{"compound": "RbAuTe2", "space_group": "P63/mmc", "method": "DFT (PBEsol)", "volume [Å³/atom]": 32.3}
{"compound": "AlBN2", "space_group": "Pmma, no. 51", "method": "DFT-LDA", "remark": "doubtful: it includes the strain energy of another functional's geometry", "energy of formation [eV/atom]": -1.22}
{"compound": "potassium iodide", "space_group": "P63/mmc, no. 194", "system": "at p = 1 GPa", "method": "DFT (PBE)", "volume [Å³/atom]": 42.7, "measured": "KI (Fm-3m) at ambient pressure: volume 44.09 Å³/atom (diffraction)"}
{"compound": "Ti3InN4", "space_group": "Pm-3m", "system": "on the lattice of Zr3InN4", "method": "DFT (PBE)", "density of states within about 0.2 eV of the Fermi level [states/eV per atom]": 0.650, "spin polarisation near the Fermi level [%]": 24.76, "largest spin moment on one atom [μB]": 0.145}
{"compound": "Ga2PAs", "space_group": "P3m1, no. 156", "system": "shear strain of +4.5% between the [11-20] and [1-100] directions", "method": "r2SCAN meta-GGA", "hole mass (harmonic mean over directions) [m_e]": 0.203, "energy relative to the unstrained cell [meV/atom]": 7.261, "shear stress [GPa]": 2.390}
{"compound": "NbZr2O6", "space_group": "I4/mmm, no. 139", "system": "biaxial ε∥ = +3.6%, (110) plane", "method": "DFT (PBEsol)", "strain normal to the (110) plane [%]": -1.657}
{"compound": "WSnS4", "space_group": "P2/m, no. 10", "method": "PBE+D3(BJ)", "mean distance from the W site to its 6 nearest neighbours [Å]": 2.417}
{"compound": "ZrTa2B3", "space_group": "P-3m1, no. 164", "method": "DFT (PBE)", "density of states within about 0.2 eV of the Fermi level [states/eV per atom]": 0.260}
{"compound": "Ag2CuSn", "space_group": "Pmn21", "system": "+0.8% biaxial strain in the (100) plane", "method": "MACE-MPA-0 (machine-learned potential)", "energy relative to the unstrained cell [meV/atom]": 0.528, "mean in-plane stress, positive in tension [GPa]": 0.588}
{"compound": "Al2PAs", "space_group": "R3m, no. 160", "system": "biaxial ε∥ = +0.5%, (0001) plane", "method": "DFT (PBEsol)", "remark": "without LO-TO splitting", "top optical phonon [cm-1]": 414}
{"compound": "In2GaAlAs4", "space_group": "R3m, no. 160", "system": "-0.75% [0001] uniaxial strain", "method": "DFT-LDA", "lattice constant a [Å]": 4.133, "lattice constant c [Å]": 40.16, "density [g/cm³]": 5.250, "mean distance to the nearest neighbour [Å]": 2.488, "shortest distance from Al to its first shell of neighbours [Å]": 2.440, "longest distance from Al to its first shell of neighbours [Å]": 2.492}
{"compound": "RuCoPdNi", "space_group": "Pmmm, no. 47", "system": "biaxial ε∥ = +1.5%, (001) plane", "method": "DFT (PBE)", "net moment [μB/atom]": 1.09}